PET-OMAD-S (machine-learned potential) run on B1 TaC, at 7.5 GPa finished: B0 = 336 GPa [experiment: TaC (Fm-3m) at ambient pressure: bulk modulus 330 GPa]
GGA-PBE run on ordered Mg0.5Cd0.5Se (#156), in the unit cell of MgZnSe2 finished: mh* (harmonic average over directions) = 0.370 m_0
LDA run on 3C-SiC, ε_biax = +4.5% in the (110) plane, all other strains zero finished: electron effective mass = 0.29 m_0 [experiment: unstrained SiC (3C, F-43m): electron mass 0.32 m_e (conductivity)]
PET-OMat-S (machine-learned potential) run on B3NP2 (#44) finished: lowest optical-branch frequency at the BZ center (negative for an imaginary mode) = 303.1 cm⁻¹
GGA-PBEsol run on rock-salt NaBr (Fm-3m) finished: electron effective mass = 0.31 m_0
GGA-PBEsol run on CsCl-type RuTi finished: density = 8.751 g/cm³, average nearest-neighbor distance = 2.638 Å, cell length a = 3.046 Å, average nearest-neighbor distance at the 8-coordinate Ru site = 2.638 Å [experiment: a = 3.06 Å]
LDA run on AlGa2N3 (#156) finished: mh* (harmonic average over directions) = 0.498 m_0
GGA-PBEsol run on In (#139), under biaxial strain of +1% in the (001) plane finished: phonon resistivity ρph perpendicular to c at T = 300 K = 8.237 micro-ohm cm, phonon-limited resistivity along the c axis at 300 K = 8.671 micro-ohm cm, λ = 0.991, conduction-electron mean free path at 300 K = 8.751 nm [experiment: unstrained In (I4/mmm): resistivity 8.33 μΩ cm (in the basal plane, 298 K), electron–phonon coupling constant 0.81 (empirical, from tunnelling, Tc and specific heat); unstrained In (tetragonal, I4/mmm): resistivity 8 μΩ cm (single crystal, along c, 298 K)]
GGA-PBE run on Mo3TiN4 (Pm-3m) finished: mean atomic volume = 10.1 Å³/atom
r²SCAN run on Nb2W3 (#166), in the unit cell of W3Mo2 finished: ρ0λ along c = 8.088 10⁻¹⁶ Ω m²
PBEsol+D3(BJ) run on delafossite GaCuO2 (#166), at 10 GPa finished: mean atomic volume = 10.4 Å³/atom [experiment: GaCuO2 (R-3m) at ambient pressure: volume 11.32 Å³/atom (diffraction)]
GGA-PBEsol run on Ti (P6/mmm) finished: density = 4.826 g/cm³, average nearest-neighbor distance = 2.671 Å, cell length a = 4.514 Å, cell parameter along the c axis = 2.800 Å, d_min(Ti–any atom) = 2.606 Å [experiment: a = 4.625, c = 2.813 Å (ω, hexagonal, 298 K); Ti (α (hcp), P63/mmc): density 4.54 g/cm³ (293 K)]
GGA-PBEsol run on ordered Mg0.5Zn0.5O (#156) (remark: doubtful) finished: mh* (harmonic average over directions) = 0.743 m_0
GGA-PBE run on GaBP2 (#115) finished: mean atomic volume = 15.9 Å³/atom
HSE06@PBE run on zincblende BeS (#216), uniaxial strain ∥ [110]: +1% finished: calculated smallest direct gap = 6.772 eV
WC run on rocksalt SrTe, under biaxial strain of -0.8% in the (001) plane finished: mh* (harmonic average over directions) = 0.324 m_0, strain energy per atom = 1.679 meV per atom, ⟨σ∥⟩ (tension positive) = -0.800 GPa